Calculated properties

crystal, symmetry, system, functional, remark, result, measured
La2YLuO6, P-6m2, -, PBEsol, -, mean electronic relative permittivity 3.697; long-wavelength refractive index (mean over directions) 1.923; birefringence (extraordinary less ordinary index) 0.263, -
CaZrBi2, R-3m, uniaxially strained by +2.4% along [1-100], r2SCAN+SOC, -, density of states within about 0.2 eV of the Fermi level 0.265 states/eV per atom; mean Fermi velocity 5.090 10⁵ m/s, -
K2ZnSe2, Ibam, -, r2SCAN0+SOC, -, volume 29.3 Å³/atom, -
Ba3Si5, P-62m, using the Sr3Si5 cell parameters, r2SCAN+D3(BJ), -, density of states within about 0.2 eV of the Fermi level 0.324 states/eV per atom, -
IrSbSe, Pmn21, -, PET-MAD-S 1.6 (machine-learned potential), -, bulk modulus 123 GPa, -
Ti2VIr2CuGa2, P-4m2, -, PBEsol, -, density of states within about 0.2 eV of the Fermi level 0.327 states/eV per atom; spin polarisation near the Fermi level 2.93 %; shear modulus (Hill average) 76.66 GPa; Young's modulus (Hill average) 204.0 GPa; elastic constant C11 329.2 GPa; elastic constant C12 93.68 GPa, -
Ru2AlGa, P4/mmm, -, HSE06, without LO-TO splitting, highest zone-center phonon frequency 325 cm-1, -
L12 Pt3In, Pm-3m, +0.8% biaxial strain in the (111) plane, LDA, -, volume 15.7 Å³/atom, unstrained Pt3In (Pm-3m): volume 15.86 Å³/atom (diffraction)
RbCdIrI2Br2Cl2, P1, -, HSE06, -, formation energy -1.02 eV/atom, -
TiNiCuAl, F-43m, P = 12 GPa, LDA, without LO-TO splitting, highest zone-center phonon frequency 354 cm-1, -
V2NbSb, Ama2, using the Ti2NbSb cell parameters, r2SCAN, doubtful, phonon-limited resistivity at 300 K 213.2 μΩ cm, -
Ti2Pt2GeSi, R3m, uniaxially strained by -2.25% along [0001], SevenNet-0 (machine-learned potential), -, "energy relative to the unstrained cell 1.813 meV/atom; uniaxial stress, positive in tension -1.432 GPa", -
Cd4HgTe5, R3m, +1.5% shear deformation between [11-20] and [0001], PBEsol, -, energy relative to the unstrained cell 0.294 meV/atom; shear stress 0.183 GPa, -
Cu2ZnGeTe4, I-42m, -, LDA, -, volume 26.3 Å³/atom, -
SnH3Cl, Cmc21, at 4 GPa, HSE06+D3, -, calculated band gap 5.45 eV, -
CsIF, I4/mmm, -, HSE06, -, calculated band gap 3.04 eV, -
CrTiCN, R3m, P = 7.5 GPa, optB88-vdW, doubtful, volume 9.0 Å³/atom, -
Cu2GeSSe2, Cmc2_1, under biaxial strain of -1.2% in the (010) plane, HSE06, -, "calculated smallest direct gap 1.238 eV; energy relative to the unstrained cell 2.336 meV/atom; mean in-plane stress, positive in tension -1.503 GPa", -
BeTe, P4_2/mnm, -, PBEsol, -, lowest optical phonon at the zone centre (negative if imaginary) 21.41 cm⁻¹; mean electronic relative permittivity 7.141; long-wavelength refractive index (mean over directions) 2.672; birefringence (extraordinary less ordinary index) -0.052, "BeTe (F-43m): refractive index 2.65 (at 589 nm); BeTe (zinc blende, F-43m): electronic permittivity 7 (298 K, infrared reflection)"
Nb2Ni, I4/mcm, -, rMS-RPBEl, -, density of states within about 0.2 eV of the Fermi level 1.151 states/eV per atom, -
MgLi2SnTe4, I-4, at 1 GPa, WC, -, lowest optical phonon at the zone centre (negative if imaginary) 34.91 cm⁻¹, -
MnRuAs4, P2/m, -, PBEsol, -, formation energy -0.33 eV/atom, -
SrAl2Te4, I422, under biaxial strain of -2.25% in the (001) plane, r2SCAN-L, -, calculated smallest direct gap 1.774 eV, -
CuAgCdSiTe4, I-4, -, HSE06, -, calculated band gap 1.16 eV, -
Co2Fe3, C2/m, under biaxial strain of +1.2% in the (001) plane, r2SCAN, -, net magnetic moment 2.41 μB/atom, -
Sr3SSe2, P-3m1, uniaxially strained by +0.5% along [1-100], PBEsol, -, lowest optical phonon at the zone centre (negative if imaginary) 79.67 cm⁻¹, -
TaTe4, P4/mcc, -, PBEsol, -, shear modulus (Hill average) 21.25 GPa; Young's modulus (Hill average) 54.10 GPa; elastic constant C11 88.19 GPa; elastic constant C12 20.15 GPa; elastic constant C13 12.17 GPa; elastic constant C33 92.46 GPa, -
InGa3AlN5, R3m, -, PBEsol, without LO-TO splitting, highest zone-center phonon frequency 763 cm-1, -
KAlSiO4, I-4, under biaxial strain of +3.6% in the (110) plane, PBEsol, -, "energy relative to the unstrained cell 12.29 meV/atom; mean in-plane stress, positive in tension 3.447 GPa", -
TaTiSi, I4/mmm, -, PET-OMat-S (machine-learned potential), -, elastic constant C44 98.88 GPa; Poisson's ratio (Hill average) 0.273; longitudinal speed of sound in a polycrystal 5.637 km/s; transverse speed of sound in a polycrystal 3.149 km/s; elastic Debye temperature 416.8 K, -
Ag4TiTe3S, Cm, -, PBEsol, -, transverse speed of sound in a polycrystal 1.570 km/s; elastic Debye temperature 177.4 K; hole mass (harmonic mean over directions) 0.880 m_e, -
AuCoO2, P6_3/mmc, -, PET-MAD-S 1.6 (machine-learned potential), -, lowest optical phonon at the zone centre (negative if imaginary) 61.67 cm⁻¹, -